DFT results

WMoN2 (space group P3m1, No. 156), under uniaxial strain of +2.4% in the [11-20] direction
functional: GGA-PBEsol
mean atomic volume: 10 Å3/atom

Pt4GeSi3 (space group Pm, No. 6)
functional: GGA-PBE
mean atomic volume: 16 Å3/atom

Mg14ZnIn (space group Amm2, No. 38)
functional: GGA-PBE
mean atomic volume: 22 Å3/atom

BiSbSTe2 (space group R3m, No. 160), -1% equibiaxial strain in (0001)
functional: PET-MAD-S 1.6+D3(BJ) (machine-learned potential)
mean atomic volume: 30 Å3/atom

In3GaN4 (space group Pm, No. 6), +1% equibiaxial strain in (001)
functional: PET-OMAD-S (machine-learned potential)
mean atomic volume: 15 Å3/atom

Li5AsO (space group F-43m, No. 216)
functional: PET-OMat-S (machine-learned potential)
mean atomic volume: 15 Å3/atom

CdI2-type MgI2, +2.4% equibiaxial strain in (0001)
functional: r²SCAN+D3(BJ)
mean atomic volume: 36 Å3/atom
measured: unstrained MgI2 (P-3m1): volume = 34.18 Å³/atom (150 K, diffraction)

Ga2TeSe (space group Fmmm, No. 69), +0.5% equibiaxial strain in (001)
functional: GGA-PBE
mean atomic volume: 27 Å3/atom

Zr2TiN3 (space group P-3m1, No. 164), -1% equibiaxial strain in (0001)
functional: MACE-MPA-0 (machine-learned potential)
mean atomic volume: 11 Å3/atom

Ga3AlB2N6 (space group Cm)
functional: r²SCAN
mean atomic volume: 13 Å3/atom

wurtzite BN, -2.4% equibiaxial strain in (0001)
functional: PBE+D4
mean atomic volume: 6 Å3/atom
measured: unstrained BN (F-43m): volume = 5.91 Å³/atom (diffraction)

Cu2Al3 (space group P-3m1, No. 164)
functional: GGA-PBEsol
mean atomic volume: 15 Å3/atom

monoclinic KO3Cl
functional: PBEsol+D3
mean atomic volume: 16 Å3/atom
measured: volume = 17.05 Å³/atom (diffraction)

MgZn3O4 (space group Cm, No. 8)
functional: GGA-PBEsol
mean atomic volume: 12 Å3/atom

SnSi3O8 (space group Fmm2, No. 42), pressure: 4 GPa
functional: SevenNet-l3i5 (machine-learned potential)
mean atomic volume: 19 Å3/atom

Fe2CoNi (space group P4/mmm, No. 123), -0.75% equibiaxial strain in (001)
functional: GGA-PBE
mean atomic volume: 11 Å3/atom